DFT results

Pt₂AgZn [P4/mmm], 6 GPa by r²SCAN+rVV10 → density of states within about 0.2 eV of the Fermi level 0.293 states/eV per atom
Li₂TlAlSe₄ [I4̄] by PBEsol → calculated smallest direct gap 1.529 eV
Ti₄LiCu [Cmmm] by r²SCAN → volume 15.7 Å³/atom
Y₆InGa₂P₃ [C2/m] by r²SCAN → density of states within about 0.4 eV of the Fermi level 0.437 states/eV per atom, shear modulus (Hill average) 37.98 GPa, Young's modulus (Hill average) 95.90 GPa, highest zone-centre vibration of the computed cell 313.5 cm⁻¹, energy of mixing from Y2InP and Y2GaP in the R-3m structure 10.65 meV/atom, Poisson's ratio (Hill average) 0.262
PdSn2 [Fm-3m] by PET-OMAD-S (machine-learned potential) → energy of formation -0.44 eV/atom; vs experimental value: PdSn2 (I41/acd): formation enthalpy = -150 kJ/mol, or -0.518 eV per atom (at 300 K, by direct drop calorimetry)
Ca₂In₂O₅ [I4̄2m] by LDA → mean electronic relative permittivity 4.394, long-wavelength refractive index (mean over directions) 2.096, birefringence (extraordinary less ordinary index) 0.057
Ca₄PtPd [C2/m] by PET-OMat-S (machine-learned potential) → lowest optical phonon at the zone centre (negative if imaginary) 17.85 cm⁻¹
NbSiC₂ [R3m] by PBEsol (remark: without LO-TO splitting) → top optical phonon 699 cm-1
ilmenite-type ZnMnO₃ by r²SCAN+rVV10 → volume 9.6 Å³/atom
PbZnSeTe [P3m1] by HSE06 → calculated smallest direct gap 0.998 eV, hole mass (harmonic mean over directions) 0.328 m_e
MgHgZnSSe₂ [Cc] by r²SCAN+D4 → calculated band gap 1.40 eV
Li₂BaSnO₄ [I4̄2m] by PBEsol → mean electron mass 0.44 m_e